DFT results

The neutral Al vacancy (site 1 of 2) in InGaAl2N4 [Pm, no. 6] (32-atom cell) was studied in PBEsol, where its computed max. energy gap near EF equals 1.483 eV and its computed ε(lowest unoccupied) − ε(highest occupied) equals 0.000 eV.

Pb incorporated on the Nb sublattice in TaNbCN [Pmm2, no. 25] (1 in 8) was studied in r²SCAN (remark: doubtful: it includes the strain energy of another functional's geometry), where its ΔE_sub equals 5.40 eV.

The (100) surface of orthorhombic NiGe [Pnma] (10.7 Å film) was studied in PBEsol, where its γ_surf equals 2.05 J/m2.

Within PBE, the (001) surface of Ga2Al2SiO8 [C2/m] (15.0 Å film) is found to have a conduction band minimum below the vacuum level of 4.97 eV.

Within LDA, nickel monoaluminide [R-3m, no. 166] is found to have a D(E) averaged from about 0.4 eV below to about 0.4 eV above EF of 0.410 states/eV per atom.

Within vdW-DF-cx, MgCdZn2O4(010) surface [Amm2, no. 38] (11.8 Å film) is found to have a WF of 5.15 eV.

Y3Sc4N7 [C2/m, no. 12] was studied in r²SCAN, where its ΔHf equals -2.08 eV per atom.

zinc-blende gallium phosphide(110) surface (3.9 Å film) was studied in PBEsol, where its IP equals 5.48 eV. As measured, the (110) surface of GaP (F-43m) has an ionisation energy of 6.01 eV ((110) face).

Within PBEsol+D3, alpha-tin(001) surface [Fd-3m, no. 227] (9.8 Å film, hydrogen-capped) is found to have an IP of 4.79 eV.

Within LDA, SnGe2Te3(010) surface [Cm, no. 8] (8.6 Å film) (remark: doubtful: it includes the strain energy of another functional's geometry) is found to have a γ_surf of 0.41 J/m2.

Within LAK, cubic boron nitride(110) surface (5.1 Å film) is found to have an IP of 6.77 eV.

gallium(III) telluride(11-20) surface [R-3m, no. 166] (4.1 Å film) was studied in PET-OMAD-S (machine-learned potential), where its γ_surf equals 0.11 J/m2.